Computed values

We ran DFT (r2SCAN) on wolframite-type NbInO4 and found that its volume is 12.1 Å³ per atom. In the lab, NbInO4 (P2/c) shows a volume of 11.96 Å³/atom (diffraction). We ran DFT (r2SCAN) on FeV3 (Fm-3m) and found that its volume is 12.6 Å³ per atom. We ran r²SCAN+rVV10 on half-Heusler LiMgSb (F-43m) and found that its shear modulus is 30 GPa and its Young's modulus is 72 GPa. We ran DFT (r2SCAN) on Al4Co25(211) (I-43m) and found that its surface energy is 2.33 J/m². We ran DFT (r2SCAN) on RbIrF6 (R-3m) and found that its net magnetic moment is 0.00 μB per atom. When Au3Rh3Sc2 (Pmmm) is calculated with DFT (r2SCAN) (remark: the magnetic order is undecided), the largest atomic moment is 0.14 μB, the size of the spin polarisation at Fermi level is 23 % and the lead of parallel spins over the best other order is 0.0 meV per magnetic atom. We ran r²SCAN+U on MnF2(021) (Pbcn) and found that its surface energy is 0.64 J/m². We ran DFT (r2SCAN) on wolframite-type ScTaO4 (P2/c) and found that its volume is 11.7 Å³ per atom. We ran r²SCAN+rVV10 on rock-salt CaTe (Fm-3m) and found that its bulk modulus is 42 GPa. Measurements on it find a bulk modulus of 42 GPa (rock-salt). When ZrCuSiAs-type MnLaAsO is calculated with DFT (r2SCAN), the bulk modulus is 73 GPa. We ran DFT (r2SCAN) on Al2Sr3O6 (P21/c) and found that its bulk modulus is 75 GPa. We ran DFT (r2SCAN) on the (20-21) surface of Zr2IrAl3 (P63/mmc) and found that its surface energy is 1.84 J/m².